DFT results

rhombohedral SiP (space group R3m), in the unit cell of GeP; r²SCAN; theoretical direct band gap: 1.954 eV [experiment: unstrained SiP (Cmc21): band gap 1.71 eV]
CaPdRuGe2 (space group I-4m2); PET-OMat-S (machine-learned potential); Hill shear modulus: 49.21 GPa; VRH Young's modulus: 126.5 GPa; elastic modulus C11: 163.9 GPa; elastic modulus C12: 70.11 GPa; elastic modulus C13: 67.21 GPa; elastic modulus C33: 146.5 GPa
rhombohedral Ga₅N₂P₂Sb (space group R3m); PBEsol; lowest zone-center optical phonon frequency (negative if imaginary): 29.92 1/cm
tetragonal ordered Mg₀.₅Zn₀.₅Se (space group I4̄2d); evGW0@r2SCAN; theoretical VBM–CBM gap: 3.66 eV